Calculated properties

vdW-DF run on K2NiF4-type barium orthoplumbate finished: calculated band gap = 0.78 eV; vs measured: band gap = 1.7 eV (tetragonal, powder)
GGA-PBEsol run on CNTi2 (P4/mmm, #123) finished: volume = 9.6 Å³ per atom